{"compound": "Co₄HfZrSi₄", "space_group": "Cmmm", "system": "+4.5% shear, axes [001] and [100]", "method": "DFT (PBEsol)", "calculated E_gap [eV]": 0.0}
{"compound": "ZrIr3B2", "space_group": "P6/mmm", "system": "on the lattice of ZrCo3B2", "method": "optB88-vdW", "electronic density of states near the Fermi level (within about 0.2 eV) [states/eV per atom]": 0.347}
{"compound": "Mg₂CdZnO₄", "space_group": "P3m1", "system": "P3m1 ordered phase, 10% dissimilar pairs", "method": "DFT (PBE)", "energy relative to the P3m1 ordering with 20% unlike pairs [meV/atom]": 4.941}
{"compound": "gold (Au)", "method": "DFT (PBE)", "electronic density of states near the Fermi level (within about 0.2 eV) [states/eV per atom]": 0.292, "average electron speed at the Fermi level [10⁵ m/s]": 13.30, "G_VRH [GPa]": 19.65, "Young's modulus E in the Hill approximation [GPa]": 56.30, "elastic stiffness constant C11 [GPa]": 154.2, "elastic stiffness constant C12 [GPa]": 131.4, "measured": "shear modulus 27 GPa, Young's modulus 80 GPa (fcc, 293 K), C11 186 GPa (fcc, single crystal, 298 K), C12 157 GPa (fcc)"}
{"compound": "MgCu4S5", "space_group": "R3m", "method": "MACE-MPA-0 (machine-learned potential)", "cell volume per atom [A^3/atom]": 19}
{"compound": "PtCd₂", "space_group": "Fm3̄m", "method": "DFT (PBE)", "cell volume per atom [A^3/atom]": 22}
{"compound": "rock-salt lithium chloride", "method": "HSE06@PBE", "calculated E_gap [eV]": 7.9, "measured": "band gap 9.4 eV (NaCl structure)"}
{"compound": "Pb4Sn3Se7", "space_group": "R-3m", "system": "R-3m order with 29% unlike pairs", "method": "MACE-MPA-0 (machine-learned potential)", "energy relative to the R3̄m ordering with 43% unlike pairs [meV/atom]": 0.110}
{"compound": "ordered Sc₀.₅Al₀.₅N", "space_group": "P6̄m2", "system": "+4.5% shear, axes [11̄00] and [0001]", "method": "DFT-LDA", "frequency of the lowest Γ-point optical mode (negative values denote imaginary frequencies) [cm^-1]": -61.95, "ε_∞ (isotropic average)": 6.293}
{"compound": "WMoS2Se2", "space_group": "Pm", "system": "-1.5% biaxial strain in the (001) plane", "method": "PBE+D3(BJ)", "orientationally averaged effective hole mass (harmonic average) [m_e]": 0.922, "E_strain [meV/atom]": 7.104, "average in-plane stress (σ_xx + σ_yy)/2 (tensile > 0) [GPa]": -4.044}
{"compound": "PrFe₄As₂", "space_group": "P4₂/mnm", "method": "DFT (PBE)", "a-axis lattice constant [Å]": 7.573, "cell length c [Å]": 3.798}
{"compound": "HfZr₂N₃", "space_group": "P3̄m1", "method": "r2SCAN meta-GGA", "electronic density of states near the Fermi level (within about 0.4 eV) [states/eV per atom]": 0.252}
{"compound": "TiVN₂", "space_group": "Pmm2", "system": "(010)-plane biaxial strain: +2%", "method": "DFT (PBEsol)", "electronic density of states near the Fermi level (within about 0.2 eV) [states/eV per atom]": 0.812, "average electron speed at the Fermi level [10⁵ m/s]": 2.050, "E_strain [meV/atom]": 15.06, "average in-plane stress (σ_xx + σ_yy)/2 (tensile > 0) [GPa]": 13.76}
{"compound": "NaCl-type cadmium(II) selenide", "system": "ε_[111] = +1.2%, uniaxial", "method": "DFT (PBEsol)", "average electron speed at the Fermi level [10⁵ m/s]": 4.279, "E_strain [meV/atom]": 0.587, "uniaxial stress σ (positive in tension) [GPa]": 0.707}
{"compound": "Zn₆SSe₂Te₃", "space_group": "P3m1", "method": "PET-OMat-S (machine-learned potential)", "cell volume per atom [A^3/atom]": 26}
{"compound": "Ba₂HgFeS₄", "space_group": "P4/mmm", "system": "(110)-plane biaxial strain: -1%", "method": "DFT (PBE)", "N(E_F) [states/eV per atom]": 0.297, "spin polarization near E_F [%]": -77.56, "maximum site-projected spin moment [μ_B]": 2.963}
{"compound": "RuPtNi₂Si₄", "space_group": "Pm", "system": "[100] axis strained by +3%, remaining dimensions unchanged", "method": "DFT (PBE)", "calculated E_gap [eV]": 0.0}
{"compound": "1:2 ordered perovskite barium magnesium niobium oxide", "method": "HSE06@PBE", "calculated smallest valence-to-conduction band gap at the same k-point [eV]": 4.904}
{"compound": "MnPtPdNi5", "space_group": "Pmmm", "method": "DFT (PBEsol)", "a-axis lattice constant [Å]": 3.538, "unit-cell edge length b [Å]": 5.159, "cell length c [Å]": 5.195, "D_calc [g/cm^3]": 11.38, "avg. NN distance r_NN [Å]": 2.491}
{"compound": "NaWOH₃", "space_group": "P1̄", "method": "DFT (PBEsol)", "electronic density of states near the Fermi level (within about 0.4 eV) [states/eV per atom]": 0.264}
{"compound": "TiVO₄", "space_group": "I4̄m2", "system": "(001)-plane biaxial strain: +3.6%", "method": "r2SCAN meta-GGA", "electronic density of states near the Fermi level (within about 0.2 eV) [states/eV per atom]": 0.603, "spin polarization near E_F [%]": 99.99, "maximum site-projected spin moment [μ_B]": 0.856}
{"compound": "Li2NiW2O8", "space_group": "P-1", "system": "-1.5% biaxial strain in the (010) plane, other dimensions held", "method": "LDA+U", "magnetic moment per atom [μ_B/atom]": 0.2}
{"compound": "Si5GeN8", "space_group": "Pm", "system": "-1.5% biaxial strain in the (001) plane", "method": "DFT (PBE)", "orientationally averaged effective hole mass (harmonic average) [m_e]": 1.203, "E_strain [meV/atom]": 6.982, "average in-plane stress (σ_xx + σ_yy)/2 (tensile > 0) [GPa]": -6.769}
{"compound": "CdBe₃SeTe₃", "space_group": "Pmm2", "method": "MACE-MPA-0 (machine-learned potential)", "incompressibility [GPa]": 62}
{"compound": "silicon dicarbide (SiC₂)", "space_group": "P3̄m1", "system": "+1% (0001) biaxial strain, out-of-plane dimension fixed", "method": "PET-OMAD-S (machine-learned potential)", "frequency of the lowest Γ-point optical mode (negative values denote imaginary frequencies) [cm^-1]": 185.5}
{"compound": "indium(II) sulfide (InS)", "system": "two-dimensional (2D) nanosheet", "method": "PET-MAD-S 1.6 (machine-learned potential)", "average in-plane Young's modulus of the sheet [N/m]": 56.65}
{"compound": "Zr2S3Se", "space_group": "P3m1", "method": "DFT-LDA", "incompressibility [GPa]": 45}
{"compound": "TiTaRu₂", "space_group": "P4/mmm", "method": "r2SCAN meta-GGA", "electronic density of states near the Fermi level (within about 0.2 eV) [states/eV per atom]": 0.707, "average electron speed at the Fermi level [10⁵ m/s]": 3.570}
{"compound": "Ga3AlB2N6", "space_group": "Amm2", "system": "at 1 GPa", "method": "HSE06@PBE", "calculated E_gap [eV]": 3.4}
{"compound": "NaBiHf₂O₆", "space_group": "P4mm", "method": "SevenNet-0 (machine-learned potential)", "cell volume per atom [A^3/atom]": 14}
{"compound": "ordered NiGe₀.₂₅Si₀.₇₅", "space_group": "P2₁", "method": "DFT (PBE)", "remark": "doubtful: it includes the strain energy of another functional's geometry", "E_f [eV atom⁻¹]": -0.4}
{"compound": "Fe6CuSn4", "space_group": "R-3m", "system": "at 5 GPa", "method": "DFT-LDA", "electronic density of states near the Fermi level (within about 0.4 eV) [states/eV per atom]": 0.749, "spin polarization near E_F [%]": -32.92, "maximum site-projected spin moment [μ_B]": 1.946}